At the DFT (r2SCAN) level, tetragonal Ti4TaC5 (space group I4/m) shows a mean atomic volume of 10 Å³ per atom.

According to hybrid DFT (HSE06), rhombohedral Sr4Te3 (space group R-3m) (uniaxial strain ∥ [11-20]: +1%) has a mean atomic volume of 41 Å³ per atom.

Experimentally, CdS (F-43m) has a volume of 24.81 Å³/atom (diffraction). At the hybrid DFT (HSE06) level, rhombohedral CdS (space group R3m) shows a mean atomic volume of 25 Å³ per atom.

According to DFT (r2SCAN), orthorhombic Mo3Nb2Ta (space group Amm2) has a mean atomic volume of 17 Å³ per atom.

At the PBEsol+D3(BJ) level, Cd4S3Te (space group Cm) (-1.5% uniaxial strain along [100]) shows a mean atomic volume of 26 Å³ per atom.

At the r2SCAN+D3(BJ)-ATM level, orthorhombic CuPdRhHf (space group Pmmm) shows a mean atomic volume of 15 Å³ per atom.

At the r2SCAN+rVV10 level, triclinic Ge3Se2S (space group P-1) shows a mean atomic volume of 23 Å³ per atom.

As measured, Ti2N (I41/amd) has a volume of 12.58 Å³/atom (diffraction). At the hybrid DFT (HSE06) level, hexagonal Ti2N (space group P6_3/mmc) shows a mean atomic volume of 12 Å³ per atom.

According to PET-OMat-S (machine-learned potential), tetragonal Hf2Ba3O7 (space group I4/mmm) (biaxial ε∥ = -1.5%, (100) plane) has a mean atomic volume of 16 Å³ per atom.

According to DFT (r2SCAN), rhombohedral Hg4Se3Te (space group R3m) (biaxial ε∥ = +1.2%, (11-20) plane) has a mean atomic volume of 31 Å³ per atom.

At the DFT (r2SCAN) level, orthorhombic PdRb2Te2 (space group Immm) shows a mean atomic volume of 36 Å³ per atom.

According to DFT (r2SCAN), MgCu3B (space group Amm2) has a mean atomic volume of 12 Å³ per atom.

At the DFT (r2SCAN) level, tetragonal AgAu4Ni (space group P4/mmm) shows a mean atomic volume of 16 Å³ per atom.

At the MACE-MPA-0 (machine-learned potential) level, monoclinic ZnCd3Se3Te (space group Cm) (uniaxial strain ∥ [100]: +0.75%) shows a mean atomic volume of 30 Å³ per atom.

Experiment gives unstrained Au (Fm-3m) a volume of 16.96 Å³/atom (diffraction). At the DFT (r2SCAN) level, Au (uniaxial strain ∥ [001]: +3%) shows a mean atomic volume of 18 Å³ per atom.

At the PET-OMat-S (machine-learned potential) level, trigonal Hf2NaN3 (space group P-3m1) shows a mean atomic volume of 13 Å³ per atom.

At the MACE-MPA-0+D3(BJ) (machine-learned potential) level, tetragonal Ga2ZnSiP4 (space group I-42m) shows a mean atomic volume of 20 Å³ per atom.

At the optB88-vdW level, ZrNbMoPd (space group F-43m) shows a mean atomic volume of 18 Å³ per atom.

According to DFT (r2SCAN), rhombohedral CdCaBr2 (space group R-3m) (remark: doubtful: two programs disagree under PBEsol) has a mean atomic volume of 42 Å³ per atom.

Measurements on Co2MnSi (Fm-3m) find a volume of 11.09 Å³/atom (diffraction). At the DFT (r2SCAN) level, L21 Co2MnSi shows a mean atomic volume of 11 Å³ per atom.

According to SevenNet-0 (machine-learned potential), orthorhombic CdAuCsTe2 (space group Cmme) has a mean atomic volume of 40 Å³ per atom.

According to DFT (r2SCAN), Be2SnSiAs4 (space group I-4) (-0.8% biaxial strain in the (110) plane) has a mean atomic volume of 20 Å³ per atom.

At the r2SCAN+D3(BJ)-ATM level, tetragonal Al2Ir3V (space group P4/mmm) shows a mean atomic volume of 13 Å³ per atom.

According to DFT (r2SCAN), tetragonal NiFe2Hf3 (space group P4/mmm) has a mean atomic volume of 15 Å³ per atom.

At the DFT-PBEsol level, tetragonal Al2Ru (space group I4/mmm) shows a mean atomic volume of 14 Å³ per atom.

At the DFT (r2SCAN) level, triclinic Au2InAsS4 (space group P1) shows a mean atomic volume of 26 Å³ per atom.

At the r2SCAN+D3(BJ)-ATM level, monoclinic Sc2BN3 (space group C2/m) shows a mean atomic volume of 11 Å³ per atom.

According to PBE0, monoclinic Ga3InP4 (space group Pm) (under 1.5 GPa pressure) has a mean atomic volume of 21 Å³ per atom.

In the lab, Ni3Fe (Pm-3m) shows a volume of 11.14 Å³/atom (diffraction). At the DFT-PBEsol level, L12 Ni3Fe (space group Pm-3m) shows a mean atomic volume of 11 Å³ per atom.

At the rev-vdW-DF2 level, orthorhombic Sn2SSe3 (space group Pmn2_1) shows a mean atomic volume of 26 Å³ per atom.

According to PBEsol+U, Li2InGaTe4 (space group I-4) (at 8 GPa) has a mean atomic volume of 26 Å³ per atom.

At the hybrid DFT (HSE06) level, BaAl2Po4 (space group I422) shows a mean atomic volume of 38 Å³ per atom.